Calculated properties

Q: What does rev-vdW-DF2 give for boron nitride (space group Fmm2) (ε$_{biax}$ = -2.4% in the (010) plane)?
A: The unit-cell edge length a is 2.452 Å, the b lattice parameter is 6.541 Å, the lattice parameter c is 4.240 Å, the density is 2.424 g/cc, the mean nearest-neighbor separation is 1.414 Å and the minimum distance from N to its nearest neighbors is 1.414 Å.
In the lab, unstrained BN (cubic, F-43m) shows a density of 3.48 g/cm³ (theoretical full density).

Q: What does r2SCAN+rVV10 give for Cr2AsBr2I (space group Pmm2, no. 25) (remark: doubtful: it includes the strain energy of another functional's geometry)?
A: The heat of formation is -0.68 eV atom⁻¹.

Task: estimate the HSE06@PBE result for cubic perovskite cesium lead iodide (external pressure of 4 GPa).
Answer: theoretical smallest direct gap 1.085 eV

Q: What does DFT-PBEsol give for w-aluminum nitride (+0.5% [1$\bar{1}$00] uniaxial strain)?
A: The cell volume per atom is 10.5 Å^3/atom.
As measured, unstrained AlN (P63mc) has a volume of 10.43 Å³/atom (diffraction).

Q: What does PET-MAD-S 1.6 (machine-learned potential) give for Si7C4Ge3 (space group R3m)?
A: The heat of formation is 0.28 eV atom⁻¹.

Q: What does r2SCAN+SOC give for Hf$_3$ZrMo$_8$ (space group R3m)?
A: The DOS within ~0.4 eV of E$_F$ is 0.537 states/eV per atom.

Task: estimate the DFT-PBEsol result for zirconium silicate (space group P$\bar{6}$m2).
Answer: lowest q = 0 optical phonon frequency ν$_{opt}$ (minus sign if imaginary) 17.29 cm-1, one-third of the trace of the high-frequency dielectric tensor 2.324, isotropically averaged refractive index n(λ → ∞) 1.524 and birefringence n$_∥$ − n$_⊥$ relative to the optic axis 0.007
Measurements on ZrSiO4 (phase not stated) find an electronic permittivity of 3.8 (refractive index squared). Measurements on ZrSiO4 (zircon, I41/amd) find a refractive index of 1.95 (average) and a size of the birefringence of 0.055 (single crystal, visible).

Q: What does optB88-vdW give for AsGaSe$_2$Te (space group Cm) (with the lattice vectors of SbGaSe$_2$Te)?
A: The theoretical electronic band gap is 0.00 eV.

Task: estimate the DFT-PBEsol result for Cs2HfS3 (space group P21/m) (-2.25% uniaxial strain along [001]).
Answer: average electron effective mass 0.71 mₑ

Task: estimate the DFT-PBEsol result for Pb$_5$C$_3$Ge$_2$ (space group R3m) (external pressure of 2.5 GPa).
Answer: cell volume per atom 21.8 Å^3/atom

Task: estimate the DFT-PBEsol result for BaCaTi$_2$O$_6$ (space group I$\bar{4}$2m).
Answer: theoretical electronic band gap 1.95 eV

Task: estimate the PW91 result for TiWCN (space group P3) (at 5 GPa).
Answer: theoretical electronic band gap 0.00 eV

Q: What does GFN1-xTB (tight binding) give for rhombohedral molybdenum disulfide (ε$_{biax}$ = +1.5% in the (0001) plane) (remark: doubtful: it relaxed to a cell whose proportions differ from the given one's by over 8%)?
A: The energy relative to the unstrained structure is 4.668 meV/atom and the average in-plane stress (tensile positive) is 2.730 GPa.

Task: estimate the r2SCAN+rVV10 result for Be$_2$RuPt (space group P4/mmm) (external pressure of 2 GPa) (remark: without LO-TO splitting).
Answer: highest optical phonon frequency at Γ 509 cm-1

Q: What does MACE-MPA-0 (machine-learned potential) give for α-manganese arsenide (space group P6$_3$/mmc)?
A: The cell volume per atom is 16.5 Å^3/atom.
In experiments on MnAs (Pnma), the volume is 16.73 Å³/atom (diffraction).

Task: estimate the DFT-HSE06 result for Nd2MnO4 (space group Fmmm) (on the lattice of Nd2CoO4).
Answer: highest spin moment of any atom 3.694 Bohr magnetons

Q: What does LDA+U give for MgCoO2 (space group R-3m)?
A: The net magnetization is 0.75 μB per atom.

Task: estimate the DFT-PBEsol result for zinc-blende indium bismuthide (+3% (110) biaxial strain, out-of-plane dimension fixed).
Answer: average in-plane stress (tensile positive) 2.161 GPa

Q: What does PET-OMAD-S (machine-learned potential) give for Pt$_3$PdGeSi$_3$ (space group Pm) (ε$_{biax}$ = -1.5% in the (010) plane)?
A: The cell volume per atom is 15.0 Å^3/atom.

Q: What does PET-OMat-S (machine-learned potential) give for SnGeSi4N8 (space group Pm) (-3% biaxial strain in the (001) plane, other dimensions held)?
A: The energy relative to the unstrained structure is 26.54 meV/atom and the average in-plane stress (tensile positive) is -12.70 GPa.

Q: What does DFT-r2SCAN give for GeSiO$_4$ (space group P2$_1$) (+1% [100] uniaxial strain)?
A: The maximum first-shell Ge–neighbour separation r$_{max}$ is 1.738 Å and the mean transverse normal strain is 0.079 %.

Q: What does DFT-PBE give for TiYAl$_2$O$_6$ (space group P4/mmm) (external pressure of 20 GPa)?
A: The DOS within ~0.2 eV of E$_F$ is 0.232 states/eV per atom, the spin polarisation in the vicinity of the Fermi level is 99.44 % and the highest spin moment of any atom is 0.970 Bohr magnetons.

Q: What does PET-OMat-S (machine-learned potential) give for Ni$_2$Pt$_2$GeSi$_3$ (space group Pm)?
A: The heat of formation is -0.50 eV atom⁻¹.

Task: estimate the DFT-PBE result for CuPbH$_3$ (space group Pm$\bar{3}$m).
Answer: cell volume per atom 10.8 Å^3/atom